Computed values

SnHfSeS3 [C2/m, monoclinic] / r2SCAN+rVV10 / energy of mixing ΔE_mix (reference states: Sn2SeS3 and Hf2SeS3, both in space group P-3m1) 48.82 meV atom⁻¹
Al4Ni3(001) surface [C2/m, monoclinic], 4.6 Å thick layer / MEAM (force field) / γ_surf 1.2 J/m²
delta-tungsten mononitride [P-6m2, hexagonal] / PBE / DOS near EF (about ±0.2 eV) 0.525 states/eV per atom / average Fermi velocity 6.958 10⁵ m/s
Mg4SeTe3(11-20) surface [P3m1, trigonal], 11.3 Å thick layer / PBE / γ_surf 0.3 J/m²
In2GaAsSb2 [P3m1], Al substituting for In (next to 3 As and 1 Sb), 1 in 8 / HSE06 / calculated energy separation between the highest filled and lowest empty states 0.074 eV
beta-lithium sulphate / r2SCAN+D4 / calculated minimum direct band gap 6.714 eV
AlScLuYO6 [R3, rhombohedral] / PBEsol / C33 206.6 GPa / C44 82.12 GPa / max. Γ phonon freq. (computed cell) 657.0 1/cm / energy of mixing ΔE_mix (reference states: YLuSc2O6 and YLuAl2O6, both in space group R3) -9.183 meV atom⁻¹ / polycrystalline Poisson's ratio ν (Hill average) 0.299 / longitudinal sound speed in the polycrystalline material 6.734 km s⁻¹
Ba2OS [R-3m, rhombohedral], V_O^×, 28-site supercell, all Δμ = 0 relative to the elemental phases / PBEsol / E_f 5.4 eV
zinc-blende GaSb [F-43m], (110) surface, 6.5 Å film / PBEsol / γ_surf 0.6 J/m²
In2PAs [P-4m2] / r2SCAN / B0 63 GPa
copper indium oxide (CuInO2) [P3m1, trigonal], (11-20) face, 3.5 Å thick layer / r2SCAN / EA 4.0 eV
MoWTe4 [Cm, monoclinic], freestanding sheet, 4-layer stack / PBE+D3(BJ) / energy of cleavage 0.6 J/m²
BiSeI [Pnma], (010) surface, 4.2 Å film / PBE / γ_surf 0.1 J/m²
ZrHf3O8 [I-42m, tetragonal] / HSE06 / calculated VBM–CBM gap 6.1 eV
H4NBr phase IV(110) surface, 14.0 Å thick layer / PBE0@PBE / EA 1.1 eV
cubic cadmium(II) fluoride / revPBE+D3(BJ) (remark: doubtful: it includes the strain energy of another functional's geometry) / enthalpy of formation -2.1 eV/atom; vs experiment: formation enthalpy = -700.4 kJ/mol (C1 (fluorite), 298.15 K)
IrCuAl2 [Pmmm], Si substituting for Al, under -3% of biaxial strain in the (100) plane, 12.5% Si / PW91 / DOS near EF (about ±0.4 eV) 0.344 states/eV per atom
Ga3P2As(100) surface [I-4m2, tetragonal], 3.9 Å thick layer / PBE / EA 3.5 eV
Ruddlesden-Popper Ba2PbO4 [I4/mmm], (001) surface, 6.7 Å film / HSE06@PBE / EA 2.3 eV
Sn2GeSiO8 [C2/m, monoclinic] / PBE / electron effective mass 0.21 m_e
PbSi2Ge3(100) surface [I-4m2, tetragonal], 6.2 Å thick layer / PET-OMAD-S (machine-learned potential) / γ_surf 0.8 J/m²
Ru2Mg3(001) surface [P4_132, cubic], 3.5 Å thick layer / PBE / DOS near EF (about ±0.2 eV) 1.018 states/eV per atom
orthorhombic GeS [Pnma], sheet, 1 layer / PBE0@PBE / ionization energy 5.6 eV; vs experiment: GeS (orthorhombic (GeS-type, Pnma)): ionisation energy = 5.7 eV (photoemission)
Ti2PbSrO6 [Pmm2, orthorhombic] / SCAN / calculated largest gap near EF 2.496 eV / calculated energy separation between the highest filled and lowest empty states 2.496 eV; vs experiment: Pb0.5Sr0.5TiO3 (alloy): optical gap = 3.55 eV (film)
Al4PAs2Sb(11-20) surface [P3m1, trigonal], 4.1 Å thick layer / PBE / γ_surf 0.5 J/m²
hexagonal close-packed palladium(0001) surface, 13.9 Å thick layer / PET-OMAD-S (machine-learned potential) / γ_surf 1.5 J/m²; vs experiment: Pd (fcc, Fm-3m): mean surface energy = 2.1 J/m²
rocksalt caesium fluoride, V_F^×, simulation box of 32 atoms / PBE / calculated largest gap near EF 4.459 eV / calculated energy separation between the highest filled and lowest empty states 0.109 eV; vs experiment: undoped CsF (Fm-3m): band gap = 10.0 eV
ZnMg3N [R-3m, rhombohedral], Co_Zn, sublattice concentration 1/7 / PET-OMat-S (machine-learned potential) / substitution energy E_sub 1.4 eV
Al3GaN4 [Cm, monoclinic] / PBE / a-axis lattice constant 11.53 Å / b 3.150 Å / c 10.91 Å / ρ_calc 3.932 g cm⁻³ / avg. NN distance rNN 1.909 Å / lattice parameter β (conventional cell) 118.2 degrees
Li4TiZr3 [I4mm, tetragonal] / PBEsol / volume per atom 20 Å3/atom
elemental rubidium (Rb) [P1, triclinic], V_Rb^× (site 1 of 8), simulation box of 24 atoms / PBE / average outward relaxation of the first-neighbor shell around the defect -0.144 Å / largest host-atom relaxation distance 0.469 Å
Al2AsP [P3m1, trigonal], V_Al^× (next to 1 As and 3 P), simulation box of 32 atoms / LDA / maximum atom-resolved spin moment 0.115 μB